First-principles data

| compound | space group | system | theory | remark | theoretical energy band gap [eV] | measured |
|---|---|---|---|---|---|---|
| TiSnSSe3 | Cm, #8 | isolated sheet, thickness 1 layer | HSE06+D3(BJ) | - | 0.00 | - |
| MgHfSn2 | R-3m, #166 | (10-10)-oriented surface, 5.7 Å thin film | r2SCAN+SOC | - | 0.00 | - |
| LaCo2AsN | Cmcm, #63 | - | DFT-HSE06 | - | 0.00 | band gap 0 eV (metallic, no gap) |
| Mg2Al2S2Se3 | P-3m1, #164 | isolated sheet, 2-layer | rMGGAC | - | 2.50 | - |
| Y2RuFe3 | P63/mmc, #194 | (10-10)-oriented surface, 13.1 Å thin film | DFT-HSE06 | - | 0.00 | - |
| ordered SrSe0.75Te0.25 | I4/mmm, #139 | - | DFT-HSE06 | doubtful: two programs disagree under PBEsol | 2.88 | - |
| TiWCr2N2 | P4mm, #99 | (110)-oriented surface, 8.3 Å thin film | HSE12+SOC | - | 0.00 | - |
| MnBiS2Cl | Pnma, #62 | (010)-oriented surface, 3.8 Å thin film | DFT-r2SCAN | not the ground state | 1.82 | - |